First-principles data

Compound  Space group  Method  Remark  Result  expt.
CuReO4  P2/c, #13  HSE06  -  calculated direct gap E_g^dir 0.95 eV; calculated band gap with SOC 0.74 eV  -
SiCH2  P3m1, #156  HSE06  -  calculated direct gap E_g^dir 6.25 eV  -
Ba3Si4Se  Pnma, #62  HSE06  -  calculated direct gap E_g^dir 1.90 eV; calculated band gap with SOC 1.83 eV  -
SrY2Te4  I-42d  HSE06  -  calculated direct gap E_g^dir 1.90 eV  -
ScSnF5·H2O  Cm, #8  HSE06  -  calculated direct gap E_g^dir 5.43 eV  -
MgSnO2(OH)2  Pm, #6  HSE06  -  calculated direct gap E_g^dir 4.73 eV  -
SmZnAsO  R-3m, #166  HSE06  4f levels left out  calculated direct gap E_g^dir 1.73 eV; calculated band gap with SOC 1.47 eV  SmZnAsO (P4/nmm): band gap = 1.9 eV (optical)
NaTaSe2  P-6m2, #187  r2SCAN+rVV10  -  calculated direct gap E_g^dir 1.48 eV  -
ordered Sn0.1Si0.9  Imm2, #44  HSE06  -  calculated direct gap E_g^dir 0.82 eV; calculated band gap with SOC 0.71 eV  -
TlPd3O4  Fm-3m, #225  HSE06  -  calculated direct gap E_g^dir 2.73 eV; calculated band gap with SOC 1.97 eV  -
PbO  P4/nmm, #129  HSE06  -  calculated direct gap E_g^dir 2.98 eV; calculated band gap with SOC 2.18 eV  smallest direct gap = 2.84 eV (300 K, optical absorption), band gap = 1.9 eV (tetragonal, indirect)
LiBaP  P-6m2, #187  HSE06  -  calculated direct gap E_g^dir 1.36 eV; calculated band gap with SOC 1.36 eV; mass density 3.86 g/cc; energy above the lowest-energy combination of other phases 39 meV per atom  -
marcasite-type RuSb2  Pnnm, #58  HSE06  -  calculated direct gap E_g^dir 0.90 eV  smallest direct gap = 0.79 eV (orthorhombic marcasite-type, single crystal, along c, infrared reflectivity)
Sr3Sb2O  P-62m  HSE06  -  calculated direct gap E_g^dir 0.97 eV  -
MgZnSnO4  P4122, #91  HSE06  -  calculated direct gap E_g^dir 4.22 eV; mass density 5.64 g/cc; energy above the lowest-energy combination of other phases -18 meV per atom  -
SrCu2O2  I41/amd, #141  HSE06  -  calculated direct gap E_g^dir 3.12 eV; calculated band gap with SOC 3.08 eV  band gap = 3.2 eV (p-type), band gap = 3.3 eV (298 K)
Rb2MgSnS4  I-42m, #121  HSE06  -  calculated direct gap E_g^dir 3.60 eV  -
Rb7CuPu8Cl48  P3, #143  r2SCAN+U  -  calculated direct gap E_g^dir 0.39 eV  -
NaTaS2  P63/mmc, #194  r²SCAN  -  calculated direct gap E_g^dir 1.59 eV  -
ordered Hg0.75Zn0.25Se  I-42m, #121  HSE06  -  calculated direct gap E_g^dir 0.39 eV; calculated band gap with SOC 0.26 eV  -
Ba3SrC6  Pm  HSE06  -  calculated direct gap E_g^dir 1.71 eV; calculated band gap with SOC 1.43 eV  -
CaHg2O2  P63/mmc  HSE06  -  calculated direct gap E_g^dir 2.42 eV  -
MgZn4Al10O20  R3m, #160  r²SCAN  -  calculated direct gap E_g^dir 2.39 eV  -
CaLaAlO4  I4mm, #107  HSE06  -  calculated direct gap E_g^dir 4.94 eV; calculated band gap with SOC 4.48 eV  -
ordered Ge0.75Si0.25O2  P3221, #154  HSE06  -  calculated direct gap E_g^dir 5.88 eV  -
Cd9Te7Se2  F222, #22  HSE06  -  calculated direct gap E_g^dir 1.47 eV  -
BaGe4O9  P321, #150  HSE06  -  calculated direct gap E_g^dir 5.20 eV; calculated band gap with SOC 5.20 eV  -
BeF2  R-3m, #166  HSE06  -  calculated direct gap E_g^dir 10.25 eV  -
Rb3AsSe4  Pnma  r²SCAN  -  calculated direct gap E_g^dir 1.67 eV; calculated band gap with SOC 1.66 eV  -
KBa2AlO4  Pnma, #62  HSE06  -  calculated direct gap E_g^dir 5.26 eV  -
BiRuO4  P21/c, #14  HSE06  -  calculated direct gap E_g^dir 1.45 eV; calculated band gap with SOC 1.27 eV  -
ordered Sc0.25Al0.75N  Pmn21, #31  HSE06  -  calculated direct gap E_g^dir 5.06 eV; mass density 3.36 g/cc; energy above the lowest-energy combination of other phases 111 meV per atom  -